Calculated properties

Al2Mg3S6 in No. 146 by DFT-r2SCAN => formation energy -1.46 eV/atom
RhCoPt2 in C2/m by DFT-r2SCAN (remark: doubtful: it includes the strain energy of another functional's geometry) => formation energy -0.04 eV/atom
GaMg2Tl in No. 216 by DFT-PBE => formation energy 0.05 eV/atom
HfO3Sr in No. 63 by DFT-PBE (remark: doubtful: it includes the strain energy of another functional's geometry) => formation energy -3.47 eV/atom [measured: HfO3Sr (Pnma): formation enthalpy = -1784 kJ/mol, or -3.697 eV/atom (298 K, Kubaschewski's thermochemical tables)]
CdGe3S2Te2 in No. 123 by DFT-PBE => formation energy -0.10 eV/atom
B3AsSb2 in I-4m2 by DFT-r2SCAN => formation energy 0.24 eV/atom
GdSO4Cl in P21/c by PBE+U => formation energy -2.63 eV/atom
Ge2Sc2Se5 in No. 164 by PET-MAD-S 1.6 (machine-learned potential) (remark: doubtful: it includes the strain energy of another functional's geometry) => formation energy -1.11 eV/atom
IrNiSi in No. 216 by PET-OMat-S (machine-learned potential) => formation energy 0.03 eV/atom
BiPd in No. 166 by DFT-PBE => formation energy -0.14 eV/atom
MgCuMn4O8 in F-43m by DFT-PBE (remark: doubtful: it includes the strain energy of another functional's geometry) => formation energy -1.79 eV/atom
Ge7Si6Sn in No. 146 by DFT-PBEsol => formation energy 0.04 eV/atom